DFT results

| crystal | symmetry | system | functional | V/N [Å^3/atom] | measured |
|---|---|---|---|---|---|
| CH₆N₄O₄ | P2₁/c | P = 6 GPa | PET-MAD-S 1.6+D3(BJ) (machine-learned potential) | 7.2 | CH6N4O4 (P21/c) at ambient pressure: volume = 9.09 Å³/atom (296 K, diffraction) |